Simulation summary

According to MACE-MPA-0 (machine-learned potential), Ge₂Si₅C (space group P3m1, #156) has a volume of 19 Å³ per atom.
At the GGA-PBEsol level, In₆AlAs₆P (space group R3m, #160) shows a volume of 27 Å³ per atom.
According to GGA-PBEsol, Ta₃W₂Ni (space group Cmmm, #65) has a volume of 16 Å³ per atom.
According to r²SCAN, Li₂HgGeS₂Se₂ (space group Fmm2, #42) (-1% biaxial strain in the (001) plane) has a volume of 23 Å³ per atom.
According to SevenNet-0+D3(BJ) (machine-learned potential), Cd₄HgS₄Te (space group Cm, #8) has a volume of 27 Å³ per atom.
At the r²SCAN level, Zr₂FeSi₂ (space group C2/m, #12) (-0.5% uniaxial strain along [001]) shows a volume of 16 Å³ per atom.
According to r²SCAN, Mg₄ZnSSe₄ (space group P1, #1) (-3% uniaxial strain along [001]) has a volume of 24 Å³ per atom.
At the r²SCAN level, CoPt₂Ni₉ (space group P3̄m1, #164) shows a volume of 12 Å³ per atom.
At the PET-MAD-S 1.6 (machine-learned potential) level, CaPt₂AlGa (space group P4/nmm, #129) shows a volume of 19 Å³ per atom.
At the SCAN+rVV10 level, TiSn3SSe7 (space group P3m1) (at 2 GPa) shows a volume of 24 Å³ per atom.
Experiment gives PuZn2 (Fd-3m) a volume of 19.47 Å³/atom (diffraction). According to r²SCAN, PuZn₂ (space group P6/mmm, #191) has a volume of 19 Å³ per atom.
As measured, C6H11Cl3O2 (P21/c) at ambient pressure has a volume of 10.45 Å³/atom (223 K, diffraction). At the r2SCAN+D3(BJ) level, C₆H₁₁Cl₃O₂ (space group P2₁/c, #14) (at 4 GPa) shows a volume of 8 Å³ per atom.
According to r²SCAN, Ti5SnSi2 (space group I4/mcm) has a volume of 17 Å³ per atom.
According to GGA-PBEsol, La₃LuCu₄Sn₂ (space group Amm2, #38) has a volume of 22 Å³ per atom.
At the HSE06+D3(BJ) level, TiSb₄ (space group Ibam, #72) shows a volume of 23 Å³ per atom.
According to GGA-PBEsol, Nb₂VNi (space group Ama2, #40) (+0.8% uniaxial strain along [010]) has a volume of 15 Å³ per atom.
At the SevenNet-l3i5 (machine-learned potential) level, InAl4PSb4 (space group I-4) (at 0.5 GPa) shows a volume of 29 Å³ per atom.
At the LDA level, CN (space group Pnnm, #58) (at 16 GPa) shows a volume of 6 Å³ per atom.
In the lab, Rb2WBr6 (Fm-3m) shows a volume of 32.06 Å³/atom (diffraction). According to HSE, Rb2WBr6 (space group Fm-3m) has a volume of 33 Å³ per atom.
According to r²SCAN, MgCdHg4S6 (space group Cm) has a volume of 25 Å³ per atom.
At the GGA-PBEsol level, HgB₂GeO₆ (space group R3̄, #148) (-2.25% biaxial strain in the (11-20) plane) shows a volume of 10 Å³ per atom.
According to GGA-PBEsol, Hf₂Nb₂WC₅ (space group R3m, #160) (R3m order with 10% unlike pairs) has a volume of 11 Å³ per atom.
At the r²SCAN level, Ti₄IrNiAl₆ (space group Imm2, #44) shows a volume of 15 Å³ per atom.
According to r2SCAN+D3(BJ), C₁₀H₆I₂N₂O₄ (space group P1̄, #2) has a volume of 13 Å³ per atom.
At the GGA-PBEsol level, CaLaRh4Ge4 (space group P4/mmm) shows a volume of 18 Å³ per atom.
At the r²SCAN level, ThCuPO (space group P4/nmm) (-2% biaxial strain in the (110) plane) shows a volume of 15 Å³ per atom.
According to optPBE-vdW, Mg₂Hf₂Pt₄SbAs₃ (space group C2, #5) (-0.8% biaxial strain in the (001) plane) has a volume of 20 Å³ per atom.
At the r²SCAN level, ZnAuAlTe₄ (space group I4̄, #82) shows a volume of 30 Å³ per atom.
As measured, BeSiN2 (Pna21) has a volume of 8.36 Å³/atom (diffraction). At the GGA-PBEsol level, wurtzite-derived BeSiN₂ shows a volume of 8 Å³ per atom.
According to PET-OMat-S (machine-learned potential), Pb₄CdS₃Se₂ (space group I4mm, #107) has a volume of 27 Å³ per atom.
At the PET-OMAD-S (machine-learned potential) level, Sc5Ge3 (space group P63/mcm) (+1.6% uniaxial strain along [1-100]) shows a volume of 20 Å³ per atom.
In experiments on C3H6NSb (C2/c) at ambient pressure, the volume is 12.48 Å³/atom (173 K, diffraction). According to rVV10, C₃H₆NSb (space group C2/c, #15) (at 2 GPa) has a volume of 10 Å³ per atom.